Computed values

PBE gives InGaN2 in P4/mmm an elastic stiffness constant C44 of 135.3 GPa.
SevenNet-l3i5 (machine-learned potential) predicts that HfO6Pb2Zr in P4/mmm has an elastic stiffness constant C44 of 62.19 GPa, a Poisson's ratio (Voigt–Reuss–Hill average) of 0.290, a polycrystalline longitudinal sound velocity of 5.447 km/s, a transverse wave speed cT in a polycrystalline solid of 2.960 km/s and a Debye temperature from elastic constants of 402.0 K.
Stillinger-Weber (force field) predicts that HgTe2Zn in P-4m2 has an elastic stiffness constant C44 of 18.10 GPa, a Poisson's ratio (Voigt–Reuss–Hill average) of 0.342, a polycrystalline longitudinal sound velocity of 3.147 km/s, a transverse wave speed cT in a polycrystalline solid of 1.542 km/s and a Debye temperature from elastic constants of 164.3 K.
MACE-MPA-0 (machine-learned potential) gives O2Sn in P3221 an elastic stiffness constant C44 of 5.04 GPa, a Poisson's ratio (Voigt–Reuss–Hill average) of 0.176, a polycrystalline longitudinal sound velocity of 1.606 km/s, a transverse wave speed cT in a polycrystalline solid of 1.007 km/s and a Debye temperature from elastic constants of 123.0 K. In the lab, O2Sn (P42/mnm) shows a Poisson's ratio of 0.29 (single crystal, Voigt-Reuss-Hill average of ultrasonic elastic constants), a transverse speed of sound of 3.81 km/s and a Debye temperature of 570 K. In the lab, O2Sn (rutile, P42/mnm) shows a longitudinal speed of sound of 6.91 km/s (polycrystal).
optB88-vdW predicts that L12 Pt3Sn in Pm-3m has an elastic stiffness constant C44 of 70.18 GPa, a Poisson's ratio (Voigt–Reuss–Hill average) of 0.366, a polycrystalline longitudinal sound velocity of 4.010 km/s, a transverse wave speed cT in a polycrystalline solid of 1.842 km/s and a Debye temperature from elastic constants of 240.4 K.
MACE-MPA-0+D3(BJ) (machine-learned potential) gives Ga4S2SeTe in P3m1 an elastic stiffness constant C44 of 10.25 GPa.
GFN1-xTB (tight binding) predicts that Al3AsP2 in P3m1 (at the lattice parameters of Ga3P2As) has an elastic stiffness constant C44 of 28.25 GPa.
PET-OMat-S (machine-learned potential) gives BiInPd4 in P-6m2 an elastic stiffness constant C44 of 7.75 GPa, a Poisson's ratio (Voigt–Reuss–Hill average) of 0.426, a polycrystalline longitudinal sound velocity of 3.512 km/s, a transverse wave speed cT in a polycrystalline solid of 1.261 km/s and a Debye temperature from elastic constants of 162.6 K.
MACE-MPA-0 (machine-learned potential) gives MgZn2O3 in P3m1 an elastic stiffness constant C44 of 37.91 GPa.
MACE-MPA-0 (machine-learned potential) gives Sr2PbGeO6 in P4/mmm an elastic stiffness constant C44 of 62.31 GPa, a Poisson's ratio (Voigt–Reuss–Hill average) of 0.262, a polycrystalline longitudinal sound velocity of 5.774 km/s, a transverse wave speed cT in a polycrystalline solid of 3.278 km/s and a Debye temperature from elastic constants of 452.7 K.
EAM (force field) gives CuTi in R-3m (remark: doubtful: it relaxed to a cell whose proportions differ from the given one's by over 8%) an elastic stiffness constant C44 of 32.58 GPa.
MACE-MPA-0 (machine-learned potential) gives Ba3O9Sn2Zr in P4/mmm an elastic stiffness constant C44 of 78.68 GPa, a Poisson's ratio (Voigt–Reuss–Hill average) of 0.250, a polycrystalline longitudinal sound velocity of 6.136 km/s, a transverse wave speed cT in a polycrystalline solid of 3.543 km/s and a Debye temperature from elastic constants of 475.6 K.
PET-OMat-S (machine-learned potential) gives ScCo3P2 in P6/mmm an elastic stiffness constant C44 of 76.07 GPa, a Poisson's ratio (Voigt–Reuss–Hill average) of 0.291, a polycrystalline longitudinal sound velocity of 6.866 km/s, a transverse wave speed cT in a polycrystalline solid of 3.731 km/s and a Debye temperature from elastic constants of 534.1 K.
PET-OMat-S (machine-learned potential) gives BiLiMg in P4/nmm an elastic stiffness constant C44 of 14.65 GPa.
PET-OMat-S (machine-learned potential) gives Al2NiTa in I4/mmm an elastic stiffness constant C44 of 33.07 GPa, a Poisson's ratio (Voigt–Reuss–Hill average) of 0.408, a polycrystalline longitudinal sound velocity of 4.626 km/s, a transverse wave speed cT in a polycrystalline solid of 1.827 km/s and a Debye temperature from elastic constants of 250.8 K.
PET-OMat-S (machine-learned potential) gives CaS2Sr in P4/mmm an elastic stiffness constant C44 of 29.07 GPa, a Poisson's ratio (Voigt–Reuss–Hill average) of 0.216, a polycrystalline longitudinal sound velocity of 5.596 km/s, a transverse wave speed cT in a polycrystalline solid of 3.368 km/s and a Debye temperature from elastic constants of 375.7 K.
PET-OMAD-S (machine-learned potential) predicts that AlIn4N5 in R3m has an elastic stiffness constant C44 of 46.32 GPa.
MACE-MPA-0 (machine-learned potential) predicts that Al2GaN3 in P3m1 has an elastic stiffness constant C44 of 93.32 GPa, a Poisson's ratio (Voigt–Reuss–Hill average) of 0.244, an empirically estimated Vickers hardness of 16.14 GPa, a polycrystalline longitudinal sound velocity of 8.717 km/s, a transverse wave speed cT in a polycrystalline solid of 5.069 km/s and a Debye temperature from elastic constants of 752.4 K.
SevenNet-l3i5 (machine-learned potential) gives HfN3TiZr in P3m1 an elastic stiffness constant C44 of 149.3 GPa, a Poisson's ratio (Voigt–Reuss–Hill average) of 0.291, a polycrystalline longitudinal sound velocity of 6.889 km/s, a transverse wave speed cT in a polycrystalline solid of 3.738 km/s and a Debye temperature from elastic constants of 554.5 K.
PET-OMat-S (machine-learned potential) gives HgMgSeTe in P3m1 an elastic stiffness constant C44 of 11.41 GPa, a Poisson's ratio (Voigt–Reuss–Hill average) of 0.336, a polycrystalline longitudinal sound velocity of 3.151 km/s, a transverse wave speed cT in a polycrystalline solid of 1.566 km/s and a Debye temperature from elastic constants of 165.0 K.
PET-OMat-S (machine-learned potential) predicts that CoCu in P-3m1 has an elastic stiffness constant C44 of 51.67 GPa, a maximum zone-centre phonon frequency ω_max of the modelled cell of 300.0 cm⁻¹, a Poisson's ratio (Voigt–Reuss–Hill average) of 0.322, a polycrystalline longitudinal sound velocity of 5.319 km/s, a transverse wave speed cT in a polycrystalline solid of 2.728 km/s and a Debye temperature from elastic constants of 405.1 K.
SevenNet-l3i5 (machine-learned potential) predicts that AlIn4Sb5 in R3m has an elastic stiffness constant C44 of 11.24 GPa, a Poisson's ratio (Voigt–Reuss–Hill average) of 0.347, an empirically estimated Vickers hardness of 1.972 GPa, a polycrystalline longitudinal sound velocity of 3.289 km/s, a transverse wave speed cT in a polycrystalline solid of 1.591 km/s and a Debye temperature from elastic constants of 162.4 K.
PBEsol gives purple gold (Al2Au) an elastic stiffness constant C44 of 52.53 GPa, a direction-averaged Drude plasma frequency of 7.606 eV, a (ρλ)_avg over directions of 10.19 10⁻¹⁶ Ω m², a Poisson's ratio (Voigt–Reuss–Hill average) of 0.339, a polycrystalline longitudinal sound velocity of 4.714 km/s and a transverse wave speed cT in a polycrystalline solid of 2.326 km/s.
PET-OMat-S (machine-learned potential) predicts that InLaN2 in P4/mmm has an elastic stiffness constant C44 of 68.96 GPa, a Poisson's ratio (Voigt–Reuss–Hill average) of 0.286, a polycrystalline longitudinal sound velocity of 5.219 km/s, a transverse wave speed cT in a polycrystalline solid of 2.859 km/s and a Debye temperature from elastic constants of 373.9 K.
MACE-MPA-0 (machine-learned potential) predicts that GaInPSb in R3m (P = 3 GPa) has an elastic stiffness constant C44 of 22.28 GPa, a Poisson's ratio (Voigt–Reuss–Hill average) of 0.337, a polycrystalline longitudinal sound velocity of 4.462 km/s, a transverse wave speed cT in a polycrystalline solid of 2.212 km/s and a Debye temperature from elastic constants of 247.3 K.
MACE-MPA-0 (machine-learned potential) predicts that 2H-CuGaO2 in P63/mmc has an elastic stiffness constant C44 of 26.58 GPa, a Poisson's ratio (Voigt–Reuss–Hill average) of 0.329, a polycrystalline longitudinal sound velocity of 5.763 km/s, a transverse wave speed cT in a polycrystalline solid of 2.912 km/s and a Debye temperature from elastic constants of 430.9 K.
MACE-MPA-0 (machine-learned potential) gives Hf2S10SnZr2 in R-3m an elastic stiffness constant C44 of 22.94 GPa.
PET-MAD-S 1.6 (machine-learned potential) predicts that YGaN2 in R-3m has an elastic stiffness constant C44 of 70.39 GPa, a Poisson's ratio (Voigt–Reuss–Hill average) of 0.355, a polycrystalline longitudinal sound velocity of 6.364 km/s, a transverse wave speed cT in a polycrystalline solid of 3.016 km/s and a Debye temperature from elastic constants of 442.2 K.
PBE gives GaN2Sc in P4/mmm an elastic stiffness constant C44 of 148.1 GPa.
PBEsol predicts that CdAg in Pm-3m has an elastic stiffness constant C44 of 57.97 GPa and a Poisson's ratio (Voigt–Reuss–Hill average) of 0.399.
r2SCAN+rVV10 predicts that CsCl-type AuMg has an elastic stiffness constant C44 of 59.57 GPa, a Poisson's ratio (Voigt–Reuss–Hill average) of 0.339, a polycrystalline longitudinal sound velocity of 3.669 km/s, a transverse wave speed cT in a polycrystalline solid of 1.813 km/s and a Debye temperature from elastic constants of 234.5 K.
PET-OMAD-S (machine-learned potential) predicts that Hg3SeTe2 in P3m1 (at the lattice parameters of Cd3SeTe2) has an elastic stiffness constant C44 of 9.69 GPa, a Poisson's ratio (Voigt–Reuss–Hill average) of 0.387, a polycrystalline longitudinal sound velocity of 2.756 km/s, a transverse wave speed cT in a polycrystalline solid of 1.183 km/s and a Debye temperature from elastic constants of 125.2 K.